Crystal & Symmetry & Functional & Volume [Å³/atom] & lab value \\
\hline
NaLiUCl$_6$ & P$\bar{3}$1c, no. 163 & r2SCAN+U & 26.3 & - \\
Ba$_2$Ir$_2$Si$_2$B & C2/m, no. 12 & r²SCAN & 22.8 & - \\
BaCuNpS4 & P21/m & r²SCAN & 22.6 & - \\
YNi$_8$Si$_3$ & C2/c, no. 15 & r²SCAN & 12.0 & - \\
VMnP & P$\bar{6}$2m, no. 189 & r²SCAN & 12.1 & - \\
C$_{36}$H$_{42}$Cr & C2, no. 5 & r2SCAN+rVV10 & 8.4 & - \\
RbLaCu$_2$F$_8$ & I422, no. 97 & r²SCAN & 15.5 & - \\
BaNi$_2$S$_3$ & P4$_1$2$_1$2, no. 92 & r²SCAN & 21.0 & - \\
Pb4SeS3 & R-3m & r2SCAN+rVV10 & 26.9 & - \\
MnAsS & Pmn2$_1$, no. 31 & r²SCAN & 18.8 & - \\
Ba$_2$Ca$_2$Sb$_2$O & I4/mmm, no. 139 & r2SCAN+rVV10 & 30.0 & - \\
Ce$_5$Si$_3$ & I4/mcm, no. 140 & r²SCAN & 25.0 & - \\
LaZrSe3 & C2/m & r2SCAN+rVV10 & 25.8 & - \\
MgMnCr2Se6 & R3 & r²SCAN & 20.7 & - \\
AgGa$_6$Al$_3$ & Cmc2$_1$, no. 36 & r²SCAN & 18.8 & - \\
Y$_5$Al$_2$Sn & I4/mcm, no. 140 & r²SCAN & 27.5 & - \\
Ca$_4$Y$_2$Al$_7$Cr$_2$SiO$_{24}$ & P1, no. 1 & r2SCAN+U & 10.9 & - \\
Cu$_2$CoSe$_4$ & C2/m, no. 12 & r²SCAN & 17.0 & - \\
TlPbAs3S6 & Fdd2 & r²SCAN & 25.7 & volume = 24.40 Å³/atom (diffraction) \\
MnAu$_{14}$Al & P4/mmm, no. 123 & r²SCAN & 17.2 & - \\
Zr$_4$FeCo & I422, no. 97 & r²SCAN & 18.7 & - \\
VFeRuGa & F$\bar{4}$3m, no. 216 & r²SCAN & 12.5 & - \\
CaAu$_2$Cl$_8$ & C2/c, no. 15 & r2SCAN+rVV10 & 27.0 & - \\
Ni$_2$Mn$_3$W(PO$_4$)$_6$ & P1, no. 1 & r2SCAN+U & 12.2 & - \\